Task: estimate the HSE06@PBE result for K2PtF6 (space group P-3m1, #164).
Answer: calculated band gap 4.68 eV

Task: estimate the RPBE result for VPtNi(010) (space group Imm2, #44) (5.5 Å film).
Answer: calculated band gap 0.00 eV

Q: What does PBE+D3(BJ) give for ZrSn3S8 (space group P2/m, #10)?
A: The electron effective mass is 0.55 m_e.

Q: What does r²SCAN give for PdNiSi2 (space group P2_1, #4)?
A: The density of states within about 0.2 eV of the Fermi level is 0.270 states/eV per atom.

Task: estimate the SevenNet-0 (machine-learned potential) result for In2TeS(100) (space group Pmn2_1, #31) (8.4 Å film).
Answer: surface energy 0.04 J/m2

Task: estimate the PBE+D3(BJ) result for Fe on the W site (site 1 of 2) in W2MoVS8 (space group Pmm2, #25) (1 in 4).
Answer: density of states within about 0.4 eV of the Fermi level 0.379 states/eV per atom, spin polarisation near the Fermi level 27.57 %, net spin moment of the cell 1.493 μB and largest spin moment on one atom 1.340 μB

Task: estimate the GGA-PBE result for Y2AlSnGe2(100) (space group C2/m, #12) (15.6 Å film).
Answer: density of states within about 0.2 eV of the Fermi level 0.460 states/eV per atom

Measurements on ScF3 (Pm-3m) find a volume of 16.15 Å³/atom (300 K, diffraction).
Task: estimate the LDA result for ScF3 (space group R-3c, #167).
Answer: volume 15.7 Å³/atom

Task: estimate the MACE-MPA-0 (machine-learned potential) result for Bi4Sb4Te11Se (space group Pm, #6) (remark: doubtful: it includes the strain energy of another functional's geometry).
Answer: formation energy -0.21 eV/atom

Task: estimate the SevenNet-0 (machine-learned potential) result for a neutral Bi-site vacancy in NaBiAsBr (space group R3m, #160) (28-atom cell, from the pure elements) (remark: doubtful: it includes the strain energy of another functional's geometry).
Answer: formation energy 1.55 eV

Task: estimate the PET-OMAD-S (machine-learned potential) result for Sn9Si7 (space group Cmm2, #35).
Answer: bulk modulus 55 GPa

Q: What does PBE+D3(BJ) give for a 2D sheet of BiSbSe3 (space group R3m, #160) (2 layers)?
A: The calculated band gap is 0.36 eV.

Q: What does PBE0@PBE give for LiAgCl2 (space group C2/m, #12)?
A: The calculated widest gap near the Fermi level is 4.262 eV and the calculated gap between filled and empty levels is 4.262 eV.

Q: What does LDA give for a 2D sheet of GeP (space group C2/m, #12) (2 layers)?
A: The ionization potential is 4.95 eV.

Task: estimate the GGA-PBE result for Ni2AuSn(110) (space group Fm-3m, #225) (8.6 Å film) (remark: doubtful: it includes the strain energy of another functional's geometry).
Answer: surface energy 0.88 J/m2

Q: What does GGA-PBEsol give for a neutral S-site vacancy (site 2 of 2) in Pb5S4Se (space group C2/m, #12) (30-atom cell, from the pure elements)?
A: The formation energy is 2.14 eV.

Q: What does HSE06 give for a 2D sheet of InAlS3 (space group Cm, #8) (2 layers) (remark: doubtful)?
A: The ionization potential is 7.10 eV.

Task: estimate the HSE06 result for a (110) slab of SnSe (about 11 Å thick) (remark: doubtful: the k-mesh, or the interpolation on it, may be too coarse).
Answer: work function 4.19 eV

Q: What does GGA-PBEsol give for Se substituting for S in Sc2FeO3S (space group P-6m2) (1 in 4)?
A: The lattice constant a is 3.326 Å, the lattice constant c is 10.55 Å, the mean distance from the doped site to its 6 nearest neighbours is 2.681 Å and the change in volume per atom is 1.034 %.

Task: estimate the r²SCAN result for Ba3Sr2Ta2Nb2O15 (space group P3m1, #156).
Answer: volume 14.0 Å³/atom

Task: estimate the LDA result for a (10-10) slab of CsY (about 8 Å thick, with Rb for the outermost Cs).
Answer: calculated band gap 0.00 eV

Q: What does MACE-MPA-0 (machine-learned potential) give for HfTiSi2 (space group Pmn2_1, #31)?
A: The volume is 15.9 Å³/atom.

Q: What does GGA-PBE give for HgS(10-10) (space group P6_3mc, #186) (3.6 Å film)?
A: The electron affinity is 4.20 eV.

Task: estimate the PBE+D3(BJ) result for a 2D sheet of SnSSe (space group P3m1, #156) (3 layers).
Answer: mean distance to the nearest neighbour 2.644 Å, height between the outermost atoms 14.94 Å and mean spacing of the layers 5.928 Å